GGA-PBEsol run on PbFeTi (P-62m), at 2 GPa finished: volume = 16.8 Å³/atom
EAM (force field) run on Au2Ag (Immm), under biaxial strain of -1.5% in the (001) plane finished: volume = 16.6 Å³/atom
PBE+D3 run on Zn5C2Te (P-62m), under biaxial strain of -1% in the (0001) plane finished: volume = 16.2 Å³/atom
vdW-DF2 run on Cu3Co (R-3m), under biaxial strain of -4.5% in the (11-20) plane finished: volume = 12.1 Å³/atom
GFN1-xTB (tight binding) run on SiC (silicon carbide) (P63/mmc) finished: volume = 9.6 Å³/atom; vs measured: SiC (R3m): volume = 10.33 Å³/atom (diffraction)
GGA-PBE run on Cd7S5Se2 (R3m) finished: volume = 27.5 Å³/atom
r²SCAN run on In4PSb3 (Pmm2) finished: volume = 32.7 Å³/atom
SevenNet-l3i5 (machine-learned potential) run on TaTeF2 (P4/mmm) finished: volume = 22.9 Å³/atom